crystal	space group	case	functional	atomic volume [A^3/atom]	experiment
RuCo3Si8	R-3m	+1.2% biaxial strain in the (0001) plane	r2SCAN	13	-
MgZnSe2	R-3m, #166	ε_[0001] = -1%, uniaxial	PBEsol	20	-
indium monotelluride	Fm-3m, #225	-	PBE	31	volume = 29.22 Å³/atom (diffraction)
silver tetrafluoroaurate	I4/mcm, #140	biaxially strained by -2% in the (001) plane	PBEsol	14	unstrained AgAuF4 (I4/mcm): volume = 15.12 Å³/atom (diffraction)
WMo6C7	P-6m2	+1.6% biaxial strain in the (11-20) plane	r2SCAN	11	-
hexagonal cadmium telluride	-	-	PW91	36	CdTe (F-43m): volume = 34.01 Å³/atom (diffraction)
ZnHgSSe	R3m	-0.5% biaxial strain in the (0001) plane	Stillinger-Weber (force field)	24	-
ScSn2BiO6	Amm2, #38	-	r2SCAN	15	-
FeCoPd2	Cmmm, #65	-	PET-OMat-S (machine-learned potential)	14	-
Sr2TiPbO6	Amm2, #38	-	PBE	14	-
CuAuO2	R-3m, #166	-	PET-OMat-S (machine-learned potential)	12	-
Ga2Al3BN6	Cm, #8	-	PBEsol	10	-